DFT results

We ran MACE-MPA-0 (machine-learned potential) on H6KMgY (P3m1) (remark: without LO-TO splitting) and found that its top zone-centre optical mode is 1313 1/cm.

When S8Sn3Ti (R-3m) is calculated with DFT (PBEsol), the orientationally averaged effective hole mass (harmonic average) is 0.800 m_0.

When NbScSi4 (I4/mmm) is calculated with PET-OMat-S (machine-learned potential), the G_VRH is 69.92 GPa and the aggregate Young's modulus Y (VRH) is 172.8 GPa.

We ran PET-OMat-S (machine-learned potential) on In4NP2Sb (R3m) ((0001) plane strained biaxially by +1%) and found that its energy difference ΔE with respect to the unstrained lattice is 1.570 meV atom⁻¹ and its average in-plane stress (tensile positive) is 0.947 GPa.

We ran SCAN on NNbTa (P31m) and found that its N(E) within ~0.2 eV of E_F is 0.345 states/eV per atom.

We ran DFT (PBE) on Hf5Nb3N8 (P2/m) (-1.5% uniaxial strain along [100], other dimensions held) and found that its avg. NN distance r_NN is 2.202 Å, its shortest N–neighbor distance in the first coordination shell is 2.173 Å and its longest N bond length in the first coordination shell is 2.335 Å.

Experiment gives TeZn (F-43m) a volume of 28.22 Å³/atom (diffraction). When TeZn (F-43m) is calculated with DFT (PBE), the cell volume per atom is 29.5 Å³/atom.

Measurements on unstrained CsI3Mn (P63/mmc) find an ordered moment of 3.7 μB (powder, for Mn, neutron diffraction). We ran PBE+U on CsI3Mn (P6_3/mmc) ((0001) plane strained biaxially by -3.6%) and found that its highest spin moment of any atom is 4.566 μB.

When Bi4PO4Cl (C2/m) (-3% biaxial strain in the (001) plane, other dimensions held) is calculated with HSE06@PBE, the calculated direct band gap is 0.841 eV.

When CoGe3Pt3Si (Pm) is calculated with revTPSS (remark: doubtful: it includes the strain energy of another functional's geometry), the formation energy from the elements is -0.52 eV/atom.

When an atomically thin sheet of MoSe4W (in-plane strain: +1.2%, biaxial) is calculated with DFT (PBEsol), the avg. NN distance r_NN is 2.526 Å, the geometric thickness (center to center of the outermost atoms) is 3.309 Å, the shortest Mo–neighbor distance in the first coordination shell is 2.525 Å and the longest Mo bond length in the first coordination shell is 2.530 Å.

We ran WC on Pd4SiGe3 (I4mm) (-0.8% uniaxial strain along [100]) and found that its cell volume per atom is 15.2 Å³/atom.